UC10O2N2H10Cl4 (P-1): theory against experiment

Volume
- calculated, r²SCAN+rVV10: 12.55 Å³/atom
- experiment: 13.16 Å³/atom (298 K, diffraction)